Simulation summary

r²SCAN gives HfPd2In (space group Fm-3m) a lattice parameter a of 6.545 angstrom, a density of 11.99 g cm⁻³ and a mean NN distance of 2.834 angstrom. Experimentally, it has a = 6.534 Å (polycrystal, powder X-ray diffraction).
HSE06 predicts that MnPd2 (space group Immm) (remark: not the ground state) has a bulk modulus B of 133 GPa.
r²SCAN predicts that Cs2AlGaF8 (space group I4/mmm) has an enthalpy of formation of -3.3 eV/atom.
DD-RSH-CAM gives M-type LuTaO4 (space group C2/c) a calculated minimum direct band gap of 7.085 eV.
PBEsol predicts that Sc2Au4ZnGa (space group P4/mmm) has a lowest zone-centre optic mode frequency (negative when imaginary) of 17.38 cm^-1.
PBEsol predicts that Ag2PbS2Te (space group Imm2) has a lowest zone-centre optic mode frequency (negative when imaginary) of 28.50 cm^-1.
rev-vdW-DF2 gives CaCl2 (space group R-3m) a calculated electronic band gap of 5.1 eV. In the lab, CaCl2 (Pnnm) shows a band gap of 10.5 eV (single crystal, XPS and quantum yield).
LDA predicts that CsK2BiO4 (space group I-42m) (P = 5 GPa) has a calculated electronic band gap of 1.9 eV.
Hartree-Fock gives Cs2NaMoF6 (space group Fm-3m) a mean atomic volume of 19 Å^3/atom.
r²SCAN gives Ta5Cu (space group Cmmm) (remark: without LO-TO splitting) a highest phonon wavenumber at q = 0 (without LO–TO splitting) of 185 cm^-1.
B1WC predicts that NaLiSrSiO4 (space group I-4) has a calculated electronic band gap of 6.1 eV.
r²SCAN predicts that MgLaScIn (space group F-43m) has a bulk resistivity at room temperature of 60 μΩ cm.
PBEsol predicts that CaSiAs2 (space group I-42d) (remark: without LO-TO splitting) has a highest phonon wavenumber at q = 0 (without LO–TO splitting) of 412 cm^-1.
HSEsol gives Si5C (space group P3m1) (remark: without LO-TO splitting) a highest phonon wavenumber at q = 0 (without LO–TO splitting) of 763 cm^-1.
PET-OMAD-S (machine-learned potential) predicts that KNa2P (space group Pmmn) (+1.5% biaxial strain in the (001) plane, other dimensions held) has a lowest zone-centre optic mode frequency (negative when imaginary) of 51.77 cm^-1.
HSE06 predicts that NiAs-type TiSe (+2% (11-20) biaxial strain) has a density of states N(E) averaged over approximately E_F ± 0.2 eV of 0.299 states/eV per atom, an energy relative to the unstrained structure of 8.761 meV/atom and an avg. in-plane stress (+ = tension) of 4.734 GPa.